{"compound": "monoclinic Ni4Si3Ge", "space_group": "Pm", "system": "under uniaxial strain of +1% in the [100] direction", "method": "LAK", "remark": "doubtful: the k-mesh, or the interpolation on it, may be too coarse", "density of electronic states g(E) within roughly 0.2 eV on either side of the Fermi level [states/eV per atom]": 0.254}
{"compound": "monoclinic GaIn5Sb6", "space_group": "C2/m", "method": "r2SCAN", "volume per atom [Å3/atom]": 27.5}
{"compound": "Co2NiPtGe2Si2", "space_group": "Pmm2", "method": "PBEsol", "volume per atom [Å3/atom]": 12.6}
{"compound": "Sc2RuFeO6", "space_group": "Pmm2", "method": "PBE", "remark": "doubtful", "density ρ [g cm⁻³]": 4.401, "nearest-neighbor distance averaged over all atoms [Å]": 1.948, "lattice parameter a [Å]": 3.637, "length of lattice vector b [Å]": 7.329, "c lattice constant [Å]": 4.852, "mean distance between the scandium site and the 8 closest atoms [Å]": 2.467}
{"compound": "TaCu", "space_group": "P4/nmm", "method": "MS2", "computed energy band gap [eV]": 0.00}
{"compound": "MnPt2Co", "space_group": "P3m1", "method": "PBEsol", "remark": "not the ground state", "ΔEf [eV/atom]": 0.05}
{"compound": "monoclinic PdPtTe2S2", "space_group": "Pm", "system": "-1.6% isotropic strain within the (001) plane", "method": "rev-vdW-DF2", "volume per atom [Å3/atom]": 20.3}
{"compound": "orthorhombic titanium monoselenide (TiSe)", "space_group": "Pnma", "method": "LDA", "density of electronic states g(E) within roughly 0.4 eV on either side of the Fermi level [states/eV per atom]": 0.628}
{"compound": "HfNb2N3", "space_group": "P2/m", "method": "AM05", "remark": "doubtful: it includes the strain energy of another functional's geometry", "ΔEf [eV/atom]": -1.33}
{"compound": "stannite Cu2ZnGeSe4", "space_group": "I-42m", "expt.": "density 5.5 g/cm³ (tetragonal stannite, observed), a = 5.61 Å (reported as stannite, Cu/Zn disorder likely, X-ray diffraction)", "method": "PBEsol", "density ρ [g cm⁻³]": 5.636, "nearest-neighbor distance averaged over all atoms [Å]": 2.386, "lattice parameter a [Å]": 5.558, "c lattice constant [Å]": 11.08, "mean distance between the selenium site and the 4 closest atoms [Å]": 2.405}
{"compound": "AgCu5Sn2", "space_group": "Amm2", "method": "SevenNet-l3i5 (machine-learned potential)", "volume per atom [Å3/atom]": 15.3}
{"compound": "rhombohedral FeLa2CaO6", "space_group": "R-3", "method": "rSCAN", "remark": "doubtful: it includes the strain energy of another functional's geometry", "ΔEf [eV/atom]": -2.88}
{"compound": "BaMnSb2", "space_group": "I4/mmm", "expt.": "ordered moment 3.95 μB (for Mn, at 4 K, by neutron diffraction, on a single crystal)", "method": "HSE03", "largest local magnetic moment (spin contribution) [Bohr magnetons]": 4.234}
{"compound": "InAlO3", "space_group": "R3m", "method": "PBEsol", "computed energy band gap [eV]": 1.94}
{"compound": "monoclinic GeSi7", "space_group": "Pm", "method": "PBEsol", "remark": "without LO-TO splitting", "highest optical phonon frequency at Γ [cm-1]": 497}
{"compound": "PbSi2S", "space_group": "Cm", "method": "LDA", "bulk modulus B [GPa]": 23}
{"compound": "CdHg3STe3", "space_group": "Pmm2", "method": "PET-MAD-S 1.6 (machine-learned potential)", "lowest q = 0 optical phonon frequency ν_opt (minus sign if imaginary) [cm-1]": 21.08}
{"compound": "trigonal HfSSe", "space_group": "P3m1", "method": "PBE+D3(BJ)", "lattice parameter a [Å]": 3.655, "c lattice constant [Å]": 5.928, "density ρ [g cm⁻³]": 7.009, "nearest-neighbor distance averaged over all atoms [Å]": 2.579}
{"compound": "hexagonal Cd4As2Se", "space_group": "P-6m2", "method": "MACE-MPA-0 (machine-learned potential)", "C44 [GPa]": 7.58, "ν_VRH": 0.368, "polycrystalline longitudinal elastic wave velocity vl [km s⁻¹]": 3.211, "polycrystalline transverse sound velocity [km s⁻¹]": 1.466, "elastic Debye temperature θD [K]": 156.4}
{"compound": "LaTaO2S2", "space_group": "R-3m", "method": "PBE", "remark": "doubtful: it includes the strain energy of another functional's geometry", "ΔEf [eV/atom]": -1.79}
{"compound": "PtSnSe4", "system": "sheet, in-plane strain: +0.75%, biaxial", "method": "PBEsol", "ionization energy [eV]": 5.51}
{"compound": "ZrHfSe4", "system": "sheet", "method": "rVV10", "remark": "doubtful", "electron effective mass [m_0]": 0.29}
{"compound": "monoclinic NbCrTe4", "space_group": "P2/m", "method": "LDA", "density of electronic states g(E) within roughly 0.2 eV on either side of the Fermi level [states/eV per atom]": 0.524, "spin polarization around the Fermi energy [%]": -3.75, "largest local magnetic moment (spin contribution) [Bohr magnetons]": 2.430}
{"compound": "monoclinic CuSc2KO4", "space_group": "C2/m", "system": "at a pressure of 4 GPa", "method": "PBEsol", "lattice parameter a [Å]": 12.74, "length of lattice vector b [Å]": 3.184, "density ρ [g cm⁻³]": 4.195, "nearest-neighbor distance averaged over all atoms [Å]": 1.987, "shortest Sc–neighbor distance in the first coordination shell [Å]": 1.974, "volumetric strain [%]": -4.823}